Computed values

r2SCAN meta-GGA gives Lu2Zr2O7 (C2/m) (remark: without LO-TO splitting) a highest phonon wavenumber at q = 0 (without LO–TO splitting) of 855 cm^-1.

r2SCAN meta-GGA gives La2P3N7 (C2/c) a static ε_r of 14.

r2SCAN+rVV10 gives Ba6TeSe2S3 (C2/m) (T/K = 600) a phonon frequency at which cumulative κ_lat reaches 50% of the total of 36 cm^-1 and a phonon frequency at which cumulative κ_lat reaches 90% of the total of 78 cm^-1.

When CaC2 (P-1) is measured, the volume is 16.32 Å³/atom (diffraction). r2SCAN meta-GGA gives CaC2-III (C2/m) a volume of 16 Å³ per atom.